When Co (P63/mmc) is measured, the product of resistivity and mean free path is 12.2 10⁻¹⁶ Ω m² (film, by Fuchs' model, Fuchs-Sondheimer fit of resistivity against thickness). When Co (P63/mmc) at ambient pressure is measured, the plasma energy is 3.97 eV (Drude fit by eye to infrared optical constants). When Co (cubic close-packed (fcc), nanocrystalline, Fm-3m) is measured, the ordered moment is 1.8 μB (film, 21.6 nm, for Co, 300 K, SQUID magnetometry). According to PBE, cobalt metal (Fm-3m, #225) (at p = 5 GPa) has a N(E) within ~0.2 eV of EF of 1.165 states/eV per atom, a ⟨vF⟩ of 3.725 10⁵ m/s, a spin polarisation near the Fermi level of -74.42 %, a largest on-site spin moment of 1.631 μ_B, a ħω_p (directional average) of 7.501 eV and a (ρλ)_avg over directions of 4.489 10⁻¹⁶ Ω m².
At the revPBE level, fcc lanthanum(III) hydride (under uniaxial strain of +0.5% in the [110] direction) shows a lowest Γ-point phonon frequency excluding acoustic modes (imaginary reported as negative) of 261.9 1/cm.
According to vdW-DF, KCNS (Pbcm, #57) (remark: doubtful) has a direction-averaged hole mass mh (harmonic mean) of 1.633 m_0.
Experimentally, SiC (P3m1) has a volume of 10.35 Å³/atom (diffraction). According to MACE-MPA-0 (machine-learned potential), 14H-SiC (P3m1) has an average volume per atom of 11 Å³/atom.
At the PBEsol level, TiNbN2 (P4/mmm, #123) shows an average volume per atom of 10 Å³/atom.
At the PBEsol level, Hf2GeSiO8 (C2/m, #12) shows a direction-averaged hole mass mh (harmonic mean) of 1.690 m_0.
According to PET-OMat-S (machine-learned potential), CsCl-type LiAg (Pm-3m) (+2% uniaxial strain along [110]) (remark: without LO-TO splitting) has a top zone-centre optical mode of 312 1/cm.
According to r²SCAN, RuV2WO10 (Pmn2_1, #31) has an average volume per atom of 15 Å³/atom.
At the rev-vdW-DF2 level, Sn2Pt2SSe7 (P3m1, #156) shows a formation energy of -0.4 eV atom⁻¹.
At the PBE level, YSc2N3 (P-3m1, #164) (-2.4% (0001) biaxial strain) shows an out-of-plane strain ε⊥ for the (0001) orientation of 1.072 %.
At the PBEsol level, AlTiNbO6 (P42nm) (+3% uniaxial strain along [110]) shows an E(ε) − E(0) of 10.47 meV per atom and a tension-positive uniaxial stress of 10.96 GPa.
According to PBEsol, Hf2NS (P4/mmm, #123) has a N(E) within ~0.2 eV of EF of 0.513 states/eV per atom and a ⟨vF⟩ of 8.109 10⁵ m/s.
At the PET-MAD-S 1.6 (machine-learned potential) level, hexagonal cadmium(II) selenide (ε_biax = +1.6% in the (0001) plane, all other strains zero) shows an E(ε) − E(0) of 4.884 meV per atom and a mean in-plane stress σ∥ (positive = tensile) of 1.634 GPa.
According to PW91, LaRhAs (I4_1md, #109) (under uniaxial strain of -1.5% in the [110] direction) has a N(E) within ~0.2 eV of EF of 0.541 states/eV per atom.
According to HSE06+D3(BJ), a 2D sheet of Bi3SbS6 (remark: doubtful) has an electron affinity χ of 5.0 eV.
According to LDA, ZnSb2 (Pa-3, #205) has an average volume per atom of 23 Å³/atom.
At the SevenNet-l3i5 (machine-learned potential) level, In3AlGaN2Sb3 (Cm, #8) (remark: doubtful: it relaxed to a cell whose proportions differ from the given one's by over 8%) shows a B0 of 37 GPa.
At the LDA level, Pb3Zr2Te7 (I4/mmm, #139) shows a N(E) within ~0.4 eV of EF of 0.411 states/eV per atom.
At the PBE level, ordered Sc0.75In0.25N (Cmmm, #65) shows a computed minimum direct band gap of 0.780 eV.
As measured, PbSe (Fm-3m) has a volume of 28.71 Å³/atom (diffraction). According to vdW-DF2, rock-salt PbSe (Fm-3m) has an average volume per atom of 34 Å³/atom.
According to revPBE, B2 W0.5Mo0.5 (atoms initially in the CsCl-type arrangement) has a N(E) within ~0.2 eV of EF of 0.540 states/eV per atom, a GH of 134.1 GPa, an isotropic Young's modulus in the Voigt–Reuss–Hill (VRH) scheme of 347.6 GPa, an elastic tensor component C11 of 493.4 GPa, an elastic tensor component C12 of 179.2 GPa and an elastic tensor component C44 of 120.7 GPa.
Experiment gives unstrained Si3N4 (P31c) an optical gap of 5.6 eV (powder, diffuse reflectance edge). At the PBE level, alpha-trisilicon tetranitride (P31c, #159) (-3.6% (0001) biaxial strain) shows a computed minimum direct band gap of 5.251 eV.
At the PBEsol level, TiSi2GeO8 (P-1, #2) shows a direction-averaged hole mass mh (harmonic mean) of 1.464 m_0, a GH of 155.1 GPa, an isotropic Young's modulus in the Voigt–Reuss–Hill (VRH) scheme of 387.5 GPa, a VRH Poisson's ratio of 0.249 and a polycrystalline longitudinal sound velocity of 9.873 km s⁻¹.
At the PBEsol level, In2Pb (Fm-3m, #225) (in the Mg2Pb lattice) shows a ⟨vF⟩ of 10.26 10⁵ m/s, a ħω_p (directional average) of 5.699 eV and a (ρλ)_avg over directions of 18.24 10⁻¹⁶ Ω m².
According to PBE, InAlPSb (Pmm2, #25) (+0.75% (010) biaxial strain) has an average volume per atom of 28 Å³/atom.
According to PBEsol, YSe (Fm-3m) (on the lattice of YS) has a mean distance to the closest neighbouring atom of 2.729 Å and a Se-site bond length averaged over the 6 nearest neighbours of 2.729 Å.
According to PBEsol, orthorhombic magnesium silicon nitride (Pna2_1, #33) (-1% (010) biaxial strain) has a longest Mg–X distance (X = first-shell neighbor) of 2.113 Å and an out-of-plane strain ε⊥ for the (010) orientation of 0.906 %.
At the PBE level, ordered Mg0.2Zn0.8S (R3m, #160) (+1.5% (0001) biaxial strain) shows an out-of-plane strain ε⊥ for the (0001) orientation of -0.924 %.
According to PBEsol, YScAlN3 (P3m1, #156) (in the YScGaN3 lattice) has an elastic tensor component C33 of 387.4 GPa, an elastic tensor component C44 of 113.2 GPa, a VRH Poisson's ratio of 0.255, a polycrystalline longitudinal sound velocity of 8.103 km s⁻¹, a S-wave velocity of the polycrystalline material of 4.649 km s⁻¹ and a Debye temperature from elastic wave velocities of 679.3 K.
According to MACE-MPA-0 (machine-learned potential), RbFeCl3 (P63/mmc) (+2% biaxial strain in the (0001) plane) has an average volume per atom of 27 Å³/atom.
According to WC, Hf2Zr3NbN6 (P3m1) has a computed band-gap energy of 0.0 eV.
At the CHGNet 0.3.0 (machine-learned potential) level, antifluorite dipotassium hexabromorhenate (ε_biax = +2.4% in the (001) plane, all other strains zero) (remark: not the ground state) shows an E(ε) − E(0) of 1.848 meV per atom and a mean in-plane stress σ∥ (positive = tensile) of 0.358 GPa.